formula	space group	case	functional	remark	result	experiment
Ca3 In2 P4	Pnnm, No. 58	-	SevenNet-0 (machine-learned potential)	without LO-TO splitting	highest optical phonon frequency at Γ 290 cm⁻¹	-
carborundum	P3m1, No. 156	-	GW (G0W0 from PBEsol)	-	calculated band gap E_g 2.64 eV	SiC (2H, P63mc): band gap = 3.33 eV (indirect)
Br1 I1 Pb1	-	two-dimensional crystal	DFT-PBE	-	calculated direct gap E_g,dir 3.075 eV	-
Fe1 La2 O6 Ti1	P4/mmm, No. 123	-	MACE-MPA-0 (machine-learned potential)	-	minimum optical phonon frequency ω_min at the Γ point (imaginary modes negative) -100.9 cm⁻¹	-
CuPt-ordered InAlP₂	R3m, No. 160	-	rev-vdW-DF2	-	volume per atom 23.4 Å3/atom	-
Mg1 O4 Zn3	I4̄2m, No. 121	ε_biax = +3% in the (100) plane, all other strains zero	PET-OMat-S+D3(BJ) (machine-learned potential)	without LO-TO splitting	highest optical phonon frequency at Γ 490 cm⁻¹	-
As1 Co1 Ir1 P1	Pmm2, No. 25	-	DFT (r2SCAN)	-	volume per atom 14.3 Å3/atom	-
Ga1 Ge1 O1 Sc1	R3̄m, No. 166	in the ScAlGeO lattice	DFT-PBEsol	-	calculated band gap E_g 0.00 eV	-
Mg1 O6 Sn5	Cm, No. 8	under 9 GPa	r2SCAN+D3(BJ)	-	calculated band gap E_g 0.17 eV	-
zirconium(IV) oxide	P4₂/nmc, No. 137	-	DFT-PBE	-	volume per atom 11.4 Å3/atom	volume = 11.13 Å³/atom (diffraction)
Ge3 N8 Si3	Pm, No. 6	-	DFT-PBEsol	-	volume per atom 11.6 Å3/atom	-
rutile SnO2	P42/mnm	-	PET-OMAD-S (machine-learned potential)	-	Hill-averaged shear modulus G_H 63.92 GPa; Young's modulus (Voigt–Reuss–Hill average) 171.7 GPa; C11 195.6 GPa; C12 177.0 GPa; C13 136.5 GPa; C33 387.5 GPa	shear modulus = 101.7 GPa, Young's modulus = 233 GPa, C11 = 261.7 GPa (cassiterite (rutile structure), 298 K), C12 = 177.2 GPa (cassiterite (rutile structure), 298 K), C13 = 155.5 GPa (cassiterite (rutile structure), 298 K), C33 = 449.6 GPa (cassiterite (rutile structure), 298 K)